First-principles data

We ran r2SCAN on BaLa2CoO5 [P4/mbm] and found that its magnetic moment is 0.33 Bohr magnetons per atom.
We ran HSE06 on TaIn31Sn16S16 [P1, #1] and found that its calculated VBM–CBM gap is 0.26 eV.
When lithium ditungstate [P-1, #2] is calculated with r2SCAN, the bulk modulus B0 is 64 GPa.
We ran r2SCAN on Sc3CuGa2 [P-3m1] and found that its volume is 18.1 Å^3/atom.
Measurements on NiSi (Pnma) find a volume of 12.09 Å³/atom (diffraction). We ran r2SCAN on epsilon-FeSi-type nickel monosilicide and found that its volume is 11.1 Å^3/atom.
We ran r2SCAN+U on Ti6Nb17MoO36 [P1, #1] and found that its shear modulus G is 79 GPa and its Young's modulus E is 205 GPa.
When K2CuNbSe4 [Fddd] is calculated with DD-RSH-CAM with spin-orbit coupling, the calculated DD-RSH-CAM direct–fundamental gap difference Eg,dir − Eg is 0.07 eV.
When TbCu16Au4In3 [P-43m, #215] is calculated with r2SCAN, the volume is 14.2 Å^3/atom.